Calculated properties

## rhombohedral BiAlO3 (space group R3c)
HSEsol results
computed band gap: 3.99 eV

## zinc-blende AlAs (space group F-43m)
PBE results
highest zone-center phonon frequency of the computed cell: 376.6 cm⁻¹

## hexagonal La2O3 (space group P-3m1), (0001) surface, 12.1 Å film
PBE+D3 results
computed band gap: 4.05 eV
experiment: bulk La2O3 (P-3m1): band gap 5.5 eV

## InGaO3 (space group R32), neutral gallium-on-indium antisite defect (GaIn), 40-atom cell, chemical potentials of the pure elements
SevenNet-0 (machine-learned potential) results
defect formation energy: -0.65 eV

## α-lithium iodate, neutral iodine monovacancy (VI), 30-site supercell
PBE results
mean outward displacement of first-shell atoms from the defect site: -0.597 angstrom
maximum change in position of a host atom: 1.660 angstrom

## Ti4C3N (space group R-3m), (11-20) surface, 4.5 Å film
PBE results
mean density of states in a window of roughly ±0.2 eV centred on EF: 0.502 states/eV per atom

## FeNi3I4Br4, two-dimensional crystal
LDA results
mean density of states in a window of roughly ±0.4 eV centred on EF: 0.814 states/eV per atom
spin polarization near EF: -32.56 %
highest spin magnetic moment among all atomic sites: 3.362 μ_B

## KNaPbPN (space group Pmm2)
PET-MAD-S 1.6 (machine-learned potential) results
enthalpy of mixing ΔH_mix from the P-4m2 end members KNaPbN2 and KNaPbP2: 48.02 meV/atom

## InGa3C6N12 (space group R3)
PBEsol results
formation energy: -0.02 eV per atom

## Ti2CoCu (space group P21/m), (010) surface, 9.0 Å film
r2SCAN results
mean density of states in a window of roughly ±0.2 eV centred on EF: 0.898 states/eV per atom

## β-trisilicon tetranitride
PBE results
formation energy: -1.09 eV per atom
experiment: formation enthalpy -1.226 eV/atom (powder, 298.15 K, fluorine combustion calorimetry)

## CoNi2Si6 (space group Immm), (001) surface, 5.7 Å film
r2SCAN results
computed band gap: 0.00 eV

## SnGeSe2S2, two-dimensional crystal
PBEsol results
E_vac − E_VBM: 6.03 eV

## Ta2V3Mn (space group R-3m), niobium-for-vanadium substitution (Nb_V), sublattice concentration 1/12
r2SCAN results
mean density of states in a window of roughly ±0.4 eV centred on EF: 0.534 states/eV per atom

## Ge3Si (space group R3m), neutral germanium-on-silicon antisite defect (GeSi), in the germanium-rich limit, using a cell of 28 atoms
LDA results
remark: doubtful: it includes the strain energy of another functional's geometry
defect formation energy: -0.02 eV

## GaS (space group P-6m2), sheet, 1 layer
PBE+D3(BJ) results
cleavage energy Ecl: 0.30 J m-2